RPBE//rev-vdW-DF2 gives the (10-12) face of TaSi2 (tantalum silicide) [P6422] (outer planes as cut: Si/TaSi/Ta/TaSi at depths of 0.0/0.4/0.8/1.3 Å) (remark: not checked against measurements) an electron work function of 4.20 eV. Measurements on TaSi2 (P6422) find a work function of 4.75 eV.

RPBE predicts that Ti(0001) under 3% of biaxial compression (remark: the clean slab's structure differs between functionals) has an electron work function of 4.13 eV.

optB88-vdW//rev-vdW-DF2 predicts that the (102) face of IrSi (iridium silicide) [Pnma] (outer planes as cut: Ir/Ir/Si/Ir at depths of 0.0/0.5/1.1/1.4 Å, axes: 5.6 × 3.3 × 6.3 Å) (remark: not checked against measurements) has an electron work function of 4.95 eV. When IrSi (Pnma) is measured, the work function is 5.08 eV (photoemission in UHV).

RPBE//rev-vdW-DF2 predicts that the (10-10) face of VSi2 (vanadium silicide) [P6222] (outer planes as cut: Si/Si2/V/Si2 at depths of 0.0/0.6/1.3/1.9 Å) (remark: not checked against measurements) has an electron work function of 4.46 eV. In experiments on VSi2 (P6222), the work function is 3.2 eV (298 K).